| Compound | Space group | System | experiment | Functional | Remark | Result |
|---|---|---|---|---|---|---|
| CoNi3Si8 | Pm-3m, #221 | - | - | r2SCAN | - | magnetic moment per atom 0.00 Bohr magnetons per atom |
| HgGa2O4 | Fd-3m, #227 | (311) slab | - | r2SCAN | may be polar | surface energy σ 1.10 J/m^2 |
| La2Fe2P2N | C2/m | - | - | r2SCAN | - | shear modulus 58 GPa; modulus of elasticity in tension 146 GPa |
| Bi4SiSe7 | P-3m1 | interstitial Ag | - | a hydrogen-like model (on r²SCAN+rVV10's band mass) | a hydrogen-like estimate | defect donor level below the conduction band edge 0.00 eV |
| Li4Ni3Fe3Sn2O16 | Cm, #8 | - | - | r²SCAN+U | - | max. atomic moment 3.97 μ_B; μ_0M_s 0.49 T; E(lowest non-FM order) − E(FM) -8 meV per magnetic atom |
| PrNi5Sn | P63/mmc, #194 | - | - | r2SCAN | - | shear modulus 50 GPa; modulus of elasticity in tension 135 GPa |
| Hf2Nb2C3 | R-3m, #166 | (0001) slab | - | r2SCAN | - | surface energy σ 2.59 J/m^2 |
| Ti6Ge5 | Ibam | - | volume 16.00 Å³/atom (diffraction) | r2SCAN | - | mean atomic volume 15.9 Å3/atom |